PBEsol gives D019 WCo3 (P63/mmc) (-1% biaxial strain in the (0001) plane) a total magnetic moment per atom of 0.18 μB per atom.
LDA (VWN) predicts that trigonal Se has a calculated band gap Eg of 0.78 eV. Experiment gives it a band gap of 1.8 eV (0 K).
PET-OMat-S+D3(BJ) (machine-learned potential) gives YInO3 (Pnma) (-1.6% biaxial strain in the (010) plane) a strain energy Es of 4.872 meV atom⁻¹ and a half-trace of the in-plane stress tensor (compression negative) of -3.699 GPa.
PBEsol gives ordered Cs0.5Rb0.5PF4 (#5) a lowest zone-centre optic mode frequency (negative when imaginary) of 35.46 cm-1, a mean clamped-ion dielectric constant of 2.104 and a n∞ (orientational average) of 1.450.
PBEsol gives ZnBeGeSiAs4 (#82) an atomic volume of 20.5 Å^3/atom.
CAM-B3LYP gives wurtzite BP (P63mc) (-1.6% uniaxial strain along [0001]) a calculated Eg (direct) of 6.526 eV. Experiment gives BP (F-43m) a smallest direct gap of 4.25 eV (film, photo- and electroreflectance).
PET-OMat-S (machine-learned potential) predicts that β-Si3N4 (biaxially strained by +1% in the (0001) plane) has a mean κ_lat (T = 300 K) of 155.9 W/(m K), a lattice contribution to the thermal conductivity normal to the c axis at 300 K of 111.5 W/(m K), a lattice contribution to the c-axis thermal conductivity at 300 K of 244.7 W/(m K) and a mean phonon thermal conductivity κph at 300 K, excluding phonon-isotope scattering of 162.8 W/(m K). When unstrained Si3N4 (P63/m) is measured, the thermal conductivity is 69 W/(m K) (in the basal plane, 300 K). When unstrained Si3N4 (β, P63/m) is measured, the thermal conductivity is 0.3 W/(cm K) (ceramic, 298 K, hot-pressed) and the thermal conductivity is 180 W/(m K) (along c, individual grain in sintered ceramic, thermoreflectance microscopy).
PBEsol predicts that 3R delafossite CuYO2 (uniaxial strain ∥ [11-20]: -2%) (remark: without LO-TO splitting) has a highest-frequency Γ mode without LO–TO splitting of 677 cm-1.
r²SCAN+D3(BJ) predicts that Zn2CdSeTe2 (#156) (remark: doubtful: it includes the strain energy of another functional's geometry) has a formation energy per atom of -0.57 eV per atom.
PBEsol predicts that Zn2Pb3Se2Te3 (#8) has a mass density of 6.919 g/cm³, a nearest-neighbor distance averaged over all atoms of 2.696 angstrom, a cell parameter a of 16.33 angstrom, a b lattice parameter of 4.207 angstrom, a unit cell dimension c of 11.03 angstrom and a lattice parameter β (conventional cell) of 125.0 degrees.
SOGGA11 predicts that beta-HfBaP2O8 has a lowest zone-centre optic mode frequency (negative when imaginary) of -57.58 cm-1, a mean clamped-ion dielectric constant of 2.642, a n∞ (orientational average) of 1.625 and an optical anisotropy Δn (ne − no) of -0.027.
r²SCAN+D3(BJ) gives AsSe2S3F (#1) a formation energy per atom of -0.40 eV per atom.
r2SCAN gives SnSi6C (#156) (under 10 GPa) a lowest zone-centre optic mode frequency (negative when imaginary) of 40.41 cm-1.
SOGGA predicts that Pt2AgAu (P2/m) (+1% biaxial strain in the (001) plane) has a lowest zone-centre optic mode frequency (negative when imaginary) of 77.45 cm-1.
SCAN gives TiBaO3 (#11) a calculated band gap Eg of 4.33 eV. As measured, TiBaO3 (P4mm) has a band gap of 3.1 eV (undoped, approximate).
LDA gives Y2TeH4 (#166) a lowest zone-centre optic mode frequency (negative when imaginary) of 115.1 cm-1.